First-principles data

| Formula | Space group | Method | Remark | Result | observed |
|---|---|---|---|---|---|
| Ir8Te9S3 | P1 | PET-OMAD-S+D3(BJ) (machine-learned potential) | - | shear modulus (Hill average) 65.08 GPa; Young's modulus (Hill average) 171.2 GPa; highest zone-centre vibration of the computed cell 342.2 cm⁻¹; energy of mixing from Ir2S3 and Ir2Te3 in the Pbcn structure 113.9 meV/atom; Poisson's ratio (Hill average) 0.316; longitudinal speed of sound in a polycrystal 4.590 km/s | - |
| barium iridium oxide (Ba2Ir3O8) | C2/m | MACE-MPA-0 (machine-learned potential) | - | shear modulus (Hill average) 25.80 GPa; Young's modulus (Hill average) 71.31 GPa; Poisson's ratio (Hill average) 0.382; longitudinal speed of sound in a polycrystal 4.108 km/s; transverse speed of sound in a polycrystal 1.796 km/s; elastic Debye temperature 241.4 K | - |
| SrY2O4 | Cmcm | PBEsol | - | shear modulus (Hill average) 61.42 GPa; Young's modulus (Hill average) 158.8 GPa; Poisson's ratio (Hill average) 0.292 | SrY2O4 (Pnma): shear modulus = 64 GPa (polycrystal, 99% dense, ultrasonic pulse-echo), Young's modulus = 162 GPa (polycrystal, 99% dense, ultrasonic pulse-echo) |
| Bi5 S2 Sb1 Te7 | Cm | MACE-MPA-0+D3(BJ) (machine-learned potential) | - | shear modulus (Hill average) 17.13 GPa; Young's modulus (Hill average) 44.65 GPa; Poisson's ratio (Hill average) 0.303 | - |
| Zn8Se3Te5 | Cm | PBEsol | - | shear modulus (Hill average) 24.75 GPa; Young's modulus (Hill average) 64.44 GPa; Poisson's ratio (Hill average) 0.302 | - |
| titanium cobalt iridium arsenide (Ti2CoIrAs2) | P-4m2 | HSE06 | - | shear modulus (Hill average) 87.83 GPa; Young's modulus (Hill average) 228.3 GPa; energy of mixing from TiIrAs and TiCoAs in the F-43m structure 28.59 meV/atom; Poisson's ratio (Hill average) 0.300; longitudinal speed of sound in a polycrystal 5.889 km/s; transverse speed of sound in a polycrystal 3.148 km/s | - |
| Ge1 Mg4 O8 Si1 | P3m1 | PBEsol0 | - | shear modulus (Hill average) 70.72 GPa; Young's modulus (Hill average) 178.6 GPa; highest zone-centre vibration of the computed cell 971.7 cm⁻¹; energy of mixing from Mg2SiO4 and Mg2GeO4 in the P-3m1 structure 0.973 meV/atom; Poisson's ratio (Hill average) 0.263; longitudinal speed of sound in a polycrystal 7.724 km/s | - |
| magnesium mercury selenide (Mg3Hg2Se5) | I-4m2 | PET-OMAD-S (machine-learned potential) | - | shear modulus (Hill average) 12.98 GPa; Young's modulus (Hill average) 35.69 GPa; elastic constant C11 70.08 GPa; elastic constant C12 32.02 GPa; elastic constant C13 42.50 GPa; elastic constant C33 54.00 GPa | - |
| manganese platinum selenide (MnPtSe4) | P2/m | rev-vdW-DF2 | - | shear modulus (Hill average) 22.68 GPa; Young's modulus (Hill average) 58.05 GPa; largest spin moment on one atom 2.832 μB; Poisson's ratio (Hill average) 0.280 | - |
| hafnium zirconium nickel germanide (HfZr3Ni4Ge4) | Pm | PET-OMat-S (machine-learned potential) | - | shear modulus (Hill average) 62.94 GPa; Young's modulus (Hill average) 165.6 GPa; highest zone-centre vibration of the computed cell 279.0 cm⁻¹; energy of mixing from HfNiGe and ZrNiGe in the Pnma structure -0.074 meV/atom; Poisson's ratio (Hill average) 0.315; longitudinal speed of sound in a polycrystal 5.193 km/s | - |
| Cd4 Ge1 Pt4 Si3 | Pm | PET-OMAD-S (machine-learned potential) | doubtful: it relaxed to a cell whose proportions differ from the given one's by over 8% | shear modulus (Hill average) 28.76 GPa; Young's modulus (Hill average) 80.41 GPa; highest zone-centre vibration of the computed cell 330.9 cm⁻¹; energy of mixing from CdPtSi and CdPtGe in the Pnma structure 0.406 meV/atom; Poisson's ratio (Hill average) 0.398; longitudinal speed of sound in a polycrystal 3.847 km/s | - |
| yttrium vanadium germanide (YVGe) | P4/nmm | MACE-MPA-0 (machine-learned potential) | - | shear modulus (Hill average) 17.91 GPa; Young's modulus (Hill average) 49.56 GPa; elastic constant C11 109.2 GPa; elastic constant C12 76.49 GPa; elastic constant C13 45.61 GPa; elastic constant C33 94.84 GPa | - |